Computed values

rVV10 gives rhombohedral HgCa2I4 (space group #166) an incompressibility of 14 GPa. DFT (PBEsol) predicts that orthorhombic WMoSc4N8 (space group #22) has a directionally averaged hole effective mass (harmonic mean) of 0.906 m0, a Hill-averaged shear modulus GH of 57.81 GPa, a polycrystalline Young's modulus (Hill) of 153.9 GPa, a highest Gamma-point phonon wavenumber of the calculated cell of 930.8 cm-1, an E_mix (ref. Sc2WN4 and Sc2MoN4, both Fddd) of 0.117 meV/atom and a ν_VRH of 0.331. BEEF-vdW predicts that cubic W2TaTi (space group #216) has a theoretical electronic band gap of 0.0 eV. DFT (PBEsol) predicts that trigonal RuMo3N4 (space group #164) has an E_form of -0.3 eV per atom. r2SCAN meta-GGA gives orthorhombic GaScO3 (space group #54) an average volume per atom of 12 Å^3/atom. PET-MAD-S 1.6+D3(BJ) (machine-learned potential) gives monoclinic Hf2SSe3 (space group #12) an incompressibility of 34 GPa. M11-L gives orthorhombic BaSeCl (space group #71) a directionally averaged hole effective mass (harmonic mean) of 1.874 m0. PET-OMat-S (machine-learned potential) predicts that tetragonal Al2BP2As (space group #119) has a lowest q = 0 optical phonon frequency ν_opt (minus sign if imaginary) of 99.44 cm-1, a mean phonon thermal conductivity κph at a temperature of 300 K of 25.36 W m⁻¹ K⁻¹, a 300 K lattice thermal conductivity (LTC) transverse to the c axis of 29.70 W m⁻¹ K⁻¹ and an orientation-averaged phonon thermal conductivity at room temperature for isotopically pure material of 25.48 W m⁻¹ K⁻¹. r2SCAN meta-GGA gives Cu3Sb (space group P63/mmc) a mean density of states in a window of roughly ±0.2 eV centred on EF of 0.255 states/eV per atom. SG4 predicts that KZrF5 (space group Immm) has an incompressibility of 27 GPa. r2SCAN meta-GGA predicts that YAP (yttrium orthoaluminate) ((001) biaxial strain, ε = -2.4%) has a lowest q = 0 optical phonon frequency ν_opt (minus sign if imaginary) of 132.8 cm-1, a mean clamped-ion dielectric constant of 3.874 and a n_avg (long-wavelength limit, mean over directions) of 1.968. When unstrained YAlO3 (orthorhombic distorted perovskite (Pbnm), Pnma) is measured, the electronic permittivity is 3.625 (single crystal, along b, 300 K, spectroscopic ellipsometry). When unstrained YAlO3 (orthorhombic, Pnma) is measured, the refractive index is 1.938 (single crystal, at 589 nm, birefringent). r2SCAN meta-GGA predicts that tetragonal Ga2ZnCuLa (space group #119) has a lowest q = 0 optical phonon frequency ν_opt (minus sign if imaginary) of 55.45 cm-1.